Calculated properties

Crystal	Space group	Case	Theory	Remark	Result	observed
Cl4 Cu1 Rb2	Cmce	-	r2SCAN+D4	-	unit cell dimension a 15.625 angstrom; b lattice parameter 7.093 angstrom; length of lattice vector c 7.093 angstrom	a = 15.534, b = 7.197, c = 7.187 Å (diffraction, on the paper's own axes)
CsNbB2O6	Pmn21	on the r2SCAN structure	HISS	-	calculated band gap 5.59 eV	-
Br1 Na1 O3	P2₁3	-	BLYP	-	effective isotropic shear modulus μ 14.2 GPa; polycrystalline Young's modulus E 35.2 GPa; ν_iso 0.242; elastic stiffness c11 41.8 GPa; elastic stiffness c12 13.2 GPa; elastic stiffness c13 13.2 GPa	shear modulus = 16.69 GPa (cubic, single crystal, 300 K, Hill average of single-crystal constants, adiabatic, ultrasonic pulse), Poisson's ratio = 0.263 (cubic, single crystal, 300 K, Hill average of single-crystal constants, adiabatic, ultrasonic pulse), C11 = 54.5 GPa (cubic, single crystal, 298 K), C12 = 17 GPa (single crystal, 298 K, ultrasonic)
CrB-type YSi	-	-	HSEsol	-	unit cell dimension a 4.246 angstrom; b lattice parameter 10.473 angstrom; length of lattice vector c 3.793 angstrom	a = 4.26, b = 10.53, c = 3.83 Å (orthorhombic Cmcm, 300 K, powder XRD, on the paper's own axes)
Ga3 Sc5	P6₃/mcm	-	r2SCAN	-	atomic volume 21.0 Å^3/atom	-
sursassite Mn₂Al₃Si₃O₁₁(OH)₃	-	-	r2SCAN+rVV10	in its own antiferromagnetic order	magnetic moment 0.00 μB/atom	-
C14 ScMn₂	P6₃/mmc	-	optB86b-vdW	-	atomic volume 13.6 Å^3/atom	-
LiAl(PO4)(OH)	P-1	-	revPBE+D3	-	high-frequency dielectric constant ε∞ 2.77	-
Be₃Al₂Si₆O₁₈ beryl	-	-	r2SCANh	-	low-frequency dielectric constant 5.2	static permittivity = 6.75 (beryl)
Na1 O3 Os1	Pnma	-	optB86b-vdW	-	calculated band gap 0.06 eV	band gap = 0.1 eV (extrapolated to 0 K, by optical conductivity)
chalcopyrite CuInS₂	I-42d	-	r2SCAN	-	formation energy from the elements -0.65 eV atom⁻¹	formation enthalpy = -221.7 kJ/mol, or -0.5744 eV/atom
Al3 Pd2 Sm1	P6/mmm	-	r2SCANh	-	unit cell dimension a 5.417 angstrom; length of lattice vector c 4.186 angstrom	a = 5.397, c = 4.199 Å (single crystal, 20 K, single-crystal neutron diffraction)